{"formula": "cubic Ir6CeSb", "sg": "Fm-3m, #225", "xc": "DFT-r2SCAN", "computed band gap [eV]": 0.00}
{"formula": "trigonal ArAs2", "sg": "P-3m1, #164", "xc": "DFT-HSE06", "computed band gap [eV]": 2.26}
{"formula": "Lu2MnFeO6", "sg": "P21/c", "xc": "r2SCAN+U", "spin polarisation of a current along its best direction [%]": 0.0, "largest altermagnetic splitting [eV]": 0.00, "mean altermagnetic splitting [eV]": 0.000, "lead of the best altermagnetic order over the best other [meV per magnetic atom]": 0.0}
{"formula": "hexagonal Ga2Nb3Ti3B", "sg": "P-62m, #189", "case": "ISPIN = 1", "xc": "DFT-r2SCAN", "shear modulus [GPa]": 83, "Young's modulus [GPa]": 211}
{"formula": "rhombohedral Ca4PNCl2", "sg": "R-3m, #166", "xc": "evGW0 from PBE", "least direct gap by evGW0 [eV]": 2.53}
{"formula": "antifluorite K2ReBr6", "sg": "Fm-3m", "xc": "HSE06+D3", "formation energy [eV/atom]": -1.15, "lab value": "formation enthalpy -1036 kJ/mol, or -1.193 eV/atom (single crystal, 298 K)"}
{"formula": "cubic CoLiO2", "sg": "Fd-3m, #227", "xc": "r2SCAN+U", "net magnetic moment [μB/atom]": 0.00}
{"formula": "hexagonal Ac5SbSe4", "sg": "P63/mmc, #194", "case": "element: F", "xc": "r2SCAN+rVV10", "mean binding energy of F in the voids [eV per atom]": 5.95, "swelling on filling with F [%]": 3.6, "F atoms taken up per formula unit": 2, "mean binding energy of the F that fills it [eV]": 5.95, "size of the change of volume for each F atom added [Å³]": 6.0}
{"formula": "monoclinic VRhO4", "sg": "P2/c, #13", "xc": "DFT-HSE06", "computed band gap [eV]": 1.11}
{"formula": "orthorhombic BiLu2LaO6", "sg": "Pmc21, #26", "xc": "DFT-r2SCAN", "net magnetic moment [μB/atom]": 0.00}
{"formula": "hexagonal VK6SbTe3", "sg": "P63mc, #186", "xc": "DFT-r2SCAN", "density [g/cm³]": 2.97, "cohesive energy [eV/atom]": 2.70}
{"formula": "rhombohedral La8Te3I8", "sg": "R-3m, #166", "xc": "DFT-r2SCAN", "net magnetic moment [μB/atom]": 0.00}
{"formula": "trigonal In2NiS4", "sg": "P-3m1, #164", "xc": "DFT-r2SCAN", "formation energy [eV/atom]": -0.64}
{"formula": "monoclinic MnLi3Cl5", "sg": "P2/m, #10", "xc": "r2SCAN+U", "formation energy [eV/atom]": -1.85}
{"formula": "hexagonal AuRbTe", "sg": "P63/mmc, #194", "xc": "r2SCAN+rVV10", "volume [Å³/atom]": 32.8, "lab value": "volume 32.81 Å³/atom (diffraction)"}
{"formula": "monoclinic W2Cl7", "sg": "C2, #5", "xc": "r2SCAN+U+rVV10", "spin polarisation of a current along its best direction [%]": 0.0, "largest altermagnetic splitting [eV]": 0.00, "mean altermagnetic splitting [eV]": 0.000, "lead of the best altermagnetic order over the best other [meV per magnetic atom]": -5.2}
{"formula": "tetragonal OsIrO4", "sg": "I41md, #109", "xc": "DFT-r2SCAN", "density [g/cm³]": 11.61, "cohesive energy [eV/atom]": 5.46, "states at Fermi level [per eV per atom]": 0.353}
{"formula": "SrFeF4", "sg": "I4/mcm", "xc": "r2SCAN+U", "density [g/cm³]": 4.12, "energy above competing phases [meV/atom]": 58}
{"formula": "triclinic SrSiB2O6", "sg": "P1, #1", "xc": "DFT-HSE06", "computed least direct gap [eV]": 7.43}
{"formula": "monoclinic TiAgF6", "sg": "P21/c, #14", "xc": "DFT-r2SCAN", "density [g/cm³]": 4.17, "energy above competing phases [meV/atom]": 69, "cohesive energy [eV/atom]": 4.30, "states at Fermi level [per eV per atom]": 0.19}
{"formula": "B1 NaF", "case": "element: Na", "xc": "the filling of voids (the only filling that fitted)", "Na atoms taken up per formula unit": 1}
{"formula": "orthorhombic NiLiAsO4", "sg": "Imma, #74", "case": "element: Li", "xc": "DFT-r2SCAN", "mean binding energy of the Li [eV per atom]": 4.94, "mean voltage for removing all the Li [V]": 4.94, "swelling with the Li, against the emptied crystal [%]": 8.4, "energy above rivals with all the Li removed [meV per atom]": 149, "mean voltage of taking out all its Li [V]": 4.94}
{"formula": "4H hexagonal perovskite CrBaO3", "xc": "DFT-r2SCAN", "largest atomic moment [μB]": 1.75, "magnetisation [T]": 0.36, "lead of parallel spins over the best other order [meV per magnetic atom]": 4}
{"formula": "D88 V5Si3", "xc": "DFT-PBE", "density [g/cm³]": 5.31, "energy above competing phases [meV/atom]": 53, "cohesive energy [eV/atom]": 5.61, "states at Fermi level [per eV per atom]": 0.91, "lab value": "density 5.27 g/cm³ (hexagonal, stabilized by carbon, boron or nitrogen)"}